{"compound": "Ru5Rh", "space_group": "P-62m", "method": "PBEsol", "average volume per atom [Å³/atom]": 13.3}
{"compound": "tetragonal TaRu5Si4", "space_group": "P4/mmm, no. 123", "system": "P = 8 GPa", "method": "PBEsol", "average volume per atom [Å³/atom]": 12.6}
{"compound": "tetragonal TaCo3", "space_group": "I4/mmm, no. 139", "method": "BEEF-vdW", "average volume per atom [Å³/atom]": 12.4, "experimental value": "TaCo3 (Pm-3m): volume 12.36 Å³/atom (diffraction)"}
{"compound": "LaPdSi", "space_group": "P-6m2", "system": "+1.2% uniaxial strain along [1-100]", "method": "r2SCAN", "average volume per atom [Å³/atom]": 22.6}